First-principles data

Compound & Symmetry & Case & Method & Remark & Result & experiment \\
\hline
ordered PbHf0.5Ti0.5O3 & P4/mmm & at a pressure of 10 GPa & MACE-MPA-0 (machine-learned potential) & - & V/N 12.8 Å3/atom & - \\
ReMo2S3Se3 & - & two-dimensional crystal & MS2 & - & electronic density of states near the Fermi level (within about 0.2 eV) 0.406 states/eV per atom & - \\
NiAs-type CrSb & P63/mmc & started as P63/mmc & PW91 & doubtful: it includes the strain energy of another functional's geometry & heat of formation 0.09 eV/atom & formation enthalpy -5.999 kJ/mol (powder, 298 K, high-temperature direct synthesis calorimetry) \\
zinc-blende gallium antimonide & F-43m & - & DFT-PBE & - & V/N 30.0 Å3/atom & - \\